## trigonal BaSi2 (P-3m1), at 1 GPa
PET-OMAD-S (machine-learned potential) results
volume: 24 Å³/atom
lab value: BaSi2 (P-3m1) at ambient pressure: volume 25.20 Å³/atom (diffraction)

## Mg4N (#221)
PBE+D2 results
volume: 16 Å³/atom

## ZrGeSi2O8 (#6)
MACE-MPA-0 (machine-learned potential) results
bulk modulus: 231 GPa

## NbAg7 (#229)
PBEsol results
density of states within about 0.2 eV of the Fermi level: 1.658 states/eV per atom